{"compound": "Cu2ScAlO4", "space_group": "P-3m1", "system": "at T = 300 K", "method": "r2SCAN", "frequency at which the normalised accumulated lattice thermal conductivity for 100 nm crystallites reaches 50% [cm^-1]": 147, "frequency at which the normalised accumulated lattice thermal conductivity for 100 nm crystallites reaches 90% [cm^-1]": 356}
{"compound": "Ba4CoRe2O12", "space_group": "R-3m", "method": "r²SCAN+U", "remark": "without LO-TO splitting", "ω_max(Γ) [cm^-1]": 837}
{"compound": "Y2Cl3", "space_group": "C2/m", "system": "hole transport", "method": "r²SCAN+SOC", "remark": "The undoped crystal's own electrons and holes change the coefficient by 10 μV/K or more up to 10¹⁸ per cm³ at 600 K and up to 10²⁰ at 900 K, and the second set's often at heavier doping and lower temperature too. Those values, of which some even have their sign reversed, hang on the gap, and on giving electrons and holes the same relaxation time. r2SCAN usually makes a gap too narrow. HSE06 gives these bands a gap of 1.22 eV", "Seebeck coefficient S at T = 900 K and doping concentration 1e+18 cm⁻³ [uV/K]": -300, "Seebeck coefficient S at T = 900 K and doping concentration 1e+19 cm⁻³ [uV/K]": 30, "Seebeck coefficient S at T = 900 K and doping concentration 1e+20 cm⁻³ [uV/K]": 354, "Seebeck coefficient S at T = 900 K and doping concentration 1e+21 cm⁻³ [uV/K]": 164}
{"compound": "anti-Ruddlesden-Popper Sr4Sb2O", "space_group": "I4/mmm", "system": "electrons", "method": "HSE06+SOC", "Seebeck coefficient S at T = 300 K and doping concentration 1e+18 cm⁻³ [uV/K]": -336, "Seebeck coefficient S at T = 300 K and doping concentration 1e+19 cm⁻³ [uV/K]": -154, "Seebeck coefficient S at T = 300 K and doping concentration 1e+20 cm⁻³ [uV/K]": -45}
{"compound": "Ba2Ge", "space_group": "Pnma", "system": "electrons", "method": "HSE06+SOC", "Seebeck coefficient S at T = 300 K and doping concentration 1e+18 cm⁻³ [uV/K]": -357, "Seebeck coefficient S at T = 300 K and doping concentration 1e+19 cm⁻³ [uV/K]": -174, "Seebeck coefficient S at T = 300 K and doping concentration 1e+20 cm⁻³ [uV/K]": -58}
{"compound": "Bi2Se2S", "space_group": "R3m", "method": "r²SCAN+rVV10 and r²SCAN", "centre wavenumber of the strongest Raman band [cm^-1]": 242, "area percentage of the strongest Raman peak": 26, "scattering efficiency of the strongest Raman-active phonon [×10⁻⁹ per cm per sr]": 23000, "sum of the scattering efficiencies of all Raman lines [×10⁻⁹ per cm per sr]": 89000, "orientationally averaged clamped-ion permittivity": 14.22}
{"compound": "tetragonal MnV2O4", "space_group": "I41/a", "method": "r²SCAN+U", "heat of formation [eV atom⁻¹]": -2.42}
{"compound": "FeGeO3 clinopyroxene", "space_group": "C2/c", "method": "r²SCAN+U", "square root of the a-axis mean-square displacement of Fe at 298 K [Å]": 0.083, "u_rms(Fe) along b at 298 K [Å]": 0.078, "√⟨u_c²⟩ of Fe at 298 K [Å]": 0.074, "square root of the a-axis mean-square displacement of Ge at 298 K [Å]": 0.066, "u_rms(Ge) along b at 298 K [Å]": 0.070, "√⟨u_c²⟩ of Ge at 298 K [Å]": 0.066}
{"compound": "Ca2AlNbO6", "space_group": "P21/c", "system": "hole transport", "method": "HSE06+SOC", "Seebeck coefficient S at T = 300 K and doping concentration 1e+18 cm⁻³ [uV/K]": 782, "Seebeck coefficient S at T = 300 K and doping concentration 1e+19 cm⁻³ [uV/K]": 584, "Seebeck coefficient S at T = 300 K and doping concentration 1e+20 cm⁻³ [uV/K]": 386, "Seebeck coefficient S at T = 300 K and doping concentration 1e+21 cm⁻³ [uV/K]": 197}
{"compound": "berlinite-type BPO4", "method": "r2SCAN", "electronic dielectric constant": 2.69, "ε_ionic": 2.93, "optical index n": 1.64, "n_max − n_min": 0.015, "below-gap reflectance": 0.059, "clamped-ion polarisability [Å³ per formula unit]": 4.95, "lab value": "refractive index 1.642 (quartz type, at 589 nm, mean index); BPO4 (I-4): size of the birefringence 0.0052 (at 1014 nm); BPO4 (tetragonal I-4): electronic permittivity 2.7 (single crystal, in the basal plane, 300 K, FTIR reflectivity)"}
{"compound": "Cu2MnSiSe4", "space_group": "Pmn21", "method": "r2SCAN", "square root of the a-axis mean-square displacement of Cu at 298 K [Å]": 0.134, "u_rms(Cu) along b at 298 K [Å]": 0.140, "√⟨u_c²⟩ of Cu at 298 K [Å]": 0.128, "square root of the a-axis mean-square displacement of Mn at 298 K [Å]": 0.121, "u_rms(Mn) along b at 298 K [Å]": 0.129, "√⟨u_c²⟩ of Mn at 298 K [Å]": 0.121}
{"compound": "SmAuSb2", "space_group": "P4/nmm", "method": "r2SCAN", "a-axis resistivity at 300 K [μΩ·cm]": 20, "resistivity ρc at T = 300 K [μΩ·cm]": 92}
{"compound": "MgTiN2", "space_group": "Pnma", "system": "hole transport", "method": "HSE06+SOC", "Seebeck coefficient S at T = 900 K and doping concentration 1e+18 cm⁻³ [uV/K]": 542, "Seebeck coefficient S at T = 900 K and doping concentration 1e+19 cm⁻³ [uV/K]": 345, "Seebeck coefficient S at T = 900 K and doping concentration 1e+20 cm⁻³ [uV/K]": 163}
{"compound": "LaScO2S", "space_group": "P4mm", "system": "electrons", "method": "HSE06+SOC", "Seebeck coefficient S at T = 600 K and doping concentration 1e+18 cm⁻³ [uV/K]": -628, "Seebeck coefficient S at T = 600 K and doping concentration 1e+19 cm⁻³ [uV/K]": -431, "Seebeck coefficient S at T = 600 K and doping concentration 1e+20 cm⁻³ [uV/K]": -242, "Seebeck coefficient S at T = 600 K and doping concentration 1e+21 cm⁻³ [uV/K]": -115}
{"compound": "SrHfTeO6", "space_group": "P-31c", "system": "at 300 K", "method": "r2SCAN", "frequency at which the normalised accumulated lattice thermal conductivity for 100 nm crystallites reaches 50% [cm^-1]": 67, "frequency at which the normalised accumulated lattice thermal conductivity for 100 nm crystallites reaches 90% [cm^-1]": 169}
{"compound": "Bi3Mg2Sb3O14", "space_group": "R-3m", "method": "r2SCAN", "shortest Sb–O distance [Å]": 1.95, "shortest Mg–O distance [Å]": 1.97, "shortest Bi–O distance [Å]": 2.35}